compound  symmetry  system  theory  remark  result  observed
monoclinic ordered GaAs₀.₈Sb₀.₂  Cm  uniaxial strain ε = +3% along [010]  PBEsol  -  a-axis lattice constant 13.44 Å; lattice constant b 4.195 Å; c 9.907 Å; mass density 5.301 g/cm^3; mean nearest-neighbour (NN) spacing 2.470 Å; smallest first-neighbour distance of antimony 2.609 Å  -
2H epsilon-GaSe  -  -  PBE+D3(BJ)  -  a-axis lattice constant 3.780 Å; c 15.87 Å; mass density 5.028 g/cm^3; mean nearest-neighbour (NN) spacing 2.467 Å  a = 3.755 Å; GaSe (hexagonal (lamellar)): density 5.01 g/cm³
monoclinic Mn3 O5 Si1  C2/m  -  PBE+U  -  a-axis lattice constant 9.463 Å; lattice constant b 9.427 Å; c 4.825 Å; lattice parameter β (conventional cell) 90.00 deg  -
tetragonal Nb6 Pd1 Pt1  P4/mmm  (110) biaxial strain, ε = +0.5%  PBE  -  a-axis lattice constant 4.493 Å; c 6.887 Å; mass density 10.26 g/cm^3; mean nearest-neighbour (NN) spacing 2.830 Å; smallest first-neighbour distance of niobium 2.830 Å; distance from Nb to its farthest first-shell neighbor 3.446 Å  -
trigonal Al2 Cr1 F9  P3̄m1  -  PBE+U  -  a-axis lattice constant 5.255 Å; c 6.464 Å  -
tetragonal Cr1 O6 S1  I4/mmm  P = 7.5 GPa  PBEsol  -  a-axis lattice constant 4.789 Å; c 13.58 Å; mass density 3.841 g/cm^3; mean nearest-neighbour (NN) spacing 1.620 Å  -
monoclinic Mn1 O6 Se2  P2₁/c  uniaxial strain ε = -1.5% along [001]  r2SCAN  -  a-axis lattice constant 5.060 Å; lattice constant b 6.870 Å; c 8.676 Å; mass density 4.112 g/cm^3; mean nearest-neighbour (NN) spacing 1.742 Å; smallest first-neighbour distance of selenium 1.718 Å  Mn1 O6 Se2 (P21/c): a = 5.061, b = 6.66 Å (single crystal, single-crystal X-ray diffraction, on the paper's own axes)
monoclinic ordered Ge₀.₂₅Si₀.₇₅O₂  C2/m  (100) biaxial strain, ε = +3%  PBE  -  a-axis lattice constant 8.357 Å; lattice constant b 5.665 Å; c 4.428 Å; mass density 4.513 g/cm^3; mean nearest-neighbour (NN) spacing 1.820 Å; smallest first-neighbour distance of silicon 1.800 Å  -
rhombohedral Mo1 O12 Te3  R3̄  -  PBE  -  a-axis lattice constant 10.49 Å; c 6.426 Å; mass density 5.460 g/cm^3; mean nearest-neighbour (NN) spacing 1.926 Å; smallest first-neighbour distance of molybdenum 1.907 Å; distance from Mo to its farthest first-shell neighbor 1.907 Å  -
monoclinic ordered Zr₀.₂₅Ti₀.₇₅Si₀.₅Ge₀.₅  Pm  -  r2SCAN  -  a-axis lattice constant 5.144 Å; lattice constant b 3.679 Å; c 7.278 Å; mass density 5.616 g/cm^3; mean nearest-neighbour (NN) spacing 2.549 Å; lattice parameter β (conventional cell) 110.5 deg  -
orthorhombic Al5 Ti3  Pmmm  uniaxial strain ε = +2% along [100]  PBEsol  -  a-axis lattice constant 3.965 Å; lattice constant b 3.981 Å; c 8.017 Å; mass density 3.654 g/cm^3; mean nearest-neighbour (NN) spacing 2.757 Å; smallest first-neighbour distance of aluminum 2.739 Å  -
NaCl-type HoBi  -  -  PBEsol  not the ground state  a-axis lattice constant 6.263 Å; mass density 10.11 g/cm^3; mean nearest-neighbour (NN) spacing 3.132 Å  a = 6.225 Å (powder X-ray diffraction at room temperature)
monoclinic S5 Ta2  C2/m  -  PBEsol  -  a-axis lattice constant 15.11 Å; lattice constant b 4.661 Å; c 4.965 Å; mass density 4.961 g/cm^3; mean nearest-neighbour (NN) spacing 2.276 Å; lattice parameter β (conventional cell) 91.33 deg  -
triclinic ordered Be₅Zn₀.₅Cd₀.₅O₆  P1  (010) biaxial strain, ε = +1%  PBE  -  a-axis lattice constant 5.443 Å; lattice constant b 5.366 Å; c 7.766 Å; mass density 3.873 g/cm^3; mean nearest-neighbour (NN) spacing 1.678 Å; smallest first-neighbour distance of beryllium 1.576 Å  -
tetragonal Al2 Cu1 Ni1  P4/mmm  (110) biaxial strain, ε = -4.5%  PBE  -  a-axis lattice constant 2.897 Å; c 5.707 Å; mass density 6.129 g/cm^3; mean nearest-neighbour (NN) spacing 2.414 Å; smallest first-neighbour distance of copper 2.464 Å; distance from Cu to its farthest first-shell neighbor 2.897 Å  -
Al1 Fe1 P2 S6  -  ultrathin sheet  PBEsol  -  a-axis lattice constant 5.859 Å; mean nearest-neighbour (NN) spacing 2.142 Å; vertical distance between the top and bottom atoms 3.015 Å; smallest first-neighbour distance of iron 2.455 Å; distance from Fe to its farthest first-shell neighbor 2.455 Å  -
C14 Laves phase TiFe₂  -  uniaxial strain ε = +2.4% along [0001]  PBE  doubtful  a-axis lattice constant 4.736 Å; c 7.939 Å; mass density 6.873 g/cm^3; mean nearest-neighbour (NN) spacing 2.499 Å; smallest first-neighbour distance of iron 2.339 Å; distance from Fe to its farthest first-shell neighbor 2.420 Å  unstrained TiFe2 (MgZn2 type (C14), P63/mmc): a = 4.77, c = 7.79 Å
NbMoCN  P3m1  +1.2% biaxial strain in the (0001) plane  PBE  -  a-axis lattice constant 2.969 Å; c 5.753 Å; mass density 8.126 g/cm^3; mean nearest-neighbour (NN) spacing 2.216 Å; smallest first-neighbour distance of molybdenum 2.193 Å; distance from Mo to its farthest first-shell neighbor 2.248 Å  -
monoclinic O5 Ta1 V1  Pm  -  PBE  -  a-axis lattice constant 3.840 Å; lattice constant b 3.667 Å; c 6.527 Å; mass density 5.734 g/cm^3; mean nearest-neighbour (NN) spacing 1.823 Å; lattice parameter β (conventional cell) 100.7 deg  -
Ba2Mn2Sb3Bi  I4mm  -1.5% biaxial strain in the (001) plane  PBE  -  a-axis lattice constant 4.424 Å; c 25.15 Å; mass density 6.468 g/cm^3; mean nearest-neighbour (NN) spacing 3.051 Å; smallest first-neighbour distance of antimony 2.730 Å; distance from Sb to its farthest first-shell neighbor 3.584 Å  -
monoclinic Co3 O6 Pd1 Pt2  C2/m  (001) biaxial strain, ε = -2.4%  PBEsol  -  a-axis lattice constant 4.749 Å; lattice constant b 8.226 Å; c 6.185 Å; mass density 10.94 g/cm^3; mean nearest-neighbour (NN) spacing 1.899 Å; smallest first-neighbour distance of platinum 1.989 Å  -
β-SnSe  -  (010) biaxial strain, ε = +2%  rev-vdW-DF2  -  a-axis lattice constant 4.347 Å; lattice constant b 11.73 Å; c 4.364 Å; mass density 5.902 g/cm^3; mean nearest-neighbour (NN) spacing 2.726 Å; smallest first-neighbour distance of selenium 2.726 Å  unstrained SnSe (Pnma): density 6.18 g/cm³ (theoretical (fully dense) density)
tetragonal Co3 Ga16 Lu4  P4/mmm  -  PBE  -  a-axis lattice constant 5.980 Å; c 11.00 Å  -
cubic K₂TeCl₆  -  -  PBEsol  -  a-axis lattice constant 10.03 Å; mass density 2.758 g/cm^3; mean nearest-neighbour (NN) spacing 2.754 Å  a = 10.16 Å (K2PtCl6 type (J1_1)); K2TeCl6 (phase not stated): density 2.645 g/cm³
Ta2AsP  P-6m2  +1% uniaxial strain along [11-20]  PBEsol  -  a-axis lattice constant 3.327 Å; c 6.759 Å; mass density 11.92 g/cm^3; mean nearest-neighbour (NN) spacing 2.538 Å; smallest first-neighbour distance of arsenic 2.605 Å; distance from As to its farthest first-shell neighbor 2.609 Å  -
orthorhombic MgGeN2  Pna21  +1.5% biaxial strain in the (001) plane  PBEsol  -  a-axis lattice constant 5.581 Å; lattice constant b 6.719 Å; c 5.123 Å; mass density 4.320 g/cm^3; mean nearest-neighbour (NN) spacing 1.926 Å; smallest first-neighbour distance of nitrogen 1.861 Å  MgGeN2 (Pna21): a = 5.502, b = 6.625, c = 5.184 Å (293 K, powder XRD, on the paper's own axes); unstrained MgGeN2 (Pna21): density 4.41 g/cm³ (X-ray density, X-ray powder diffraction)
tetragonal Au2 In1 Pd1  P4/mmm  (001) biaxial strain, ε = -1%  PBEsol  -  a-axis lattice constant 4.032 Å; c 4.178 Å; mass density 15.04 g/cm^3; mean nearest-neighbour (NN) spacing 2.851 Å; smallest first-neighbour distance of indium 2.851 Å; distance from In to its farthest first-shell neighbor 2.903 Å  -
tetragonal ordered Hf₀.₅Zr₀.₅SiO₄  I4̄m2  (110) biaxial strain, ε = -0.5%  PBE  -  a-axis lattice constant 6.652 Å; c 5.988 Å; mass density 5.690 g/cm^3; mean nearest-neighbour (NN) spacing 1.721 Å; smallest first-neighbour distance of hafnium 2.135 Å; distance from Hf to its farthest first-shell neighbor 2.261 Å  -
monoclinic ordered SnS₀.₂₅Se₀.₂₅Te₀.₅  Pm  (001) biaxial strain, ε = -0.8%  r2SCAN  -  a-axis lattice constant 6.446 Å; lattice constant b 4.158 Å; c 9.048 Å; mass density 5.759 g/cm^3; mean nearest-neighbour (NN) spacing 2.768 Å; smallest first-neighbour distance of tellurium 2.944 Å  -
tetragonal Co1 Mo1 Si2 Zr1  I4̄m2  -  PBEsol  -  a-axis lattice constant 3.745 Å; c 10.61 Å; mass density 6.749 g/cm^3; mean nearest-neighbour (NN) spacing 2.459 Å; smallest first-neighbour distance of zirconium 2.887 Å; distance from Zr to its farthest first-shell neighbor 3.246 Å  -
monoclinic Al1 B1 N2  C2/m  -  rVV10  -  a-axis lattice constant 13.82 Å; lattice constant b 2.770 Å; c 5.014 Å; mass density 2.377 g/cm^3; mean nearest-neighbour (NN) spacing 1.541 Å; lattice parameter β (conventional cell) 106.6 deg  -
Cd2SSe  R3m  +1% biaxial strain in the (0001) plane  PBEsol  -  a-axis lattice constant 4.254 Å; c 20.49 Å; mass density 5.209 g/cm^3; mean nearest-neighbour (NN) spacing 2.561 Å; smallest first-neighbour distance of sulfur 2.529 Å; distance from S to its farthest first-shell neighbor 2.565 Å  -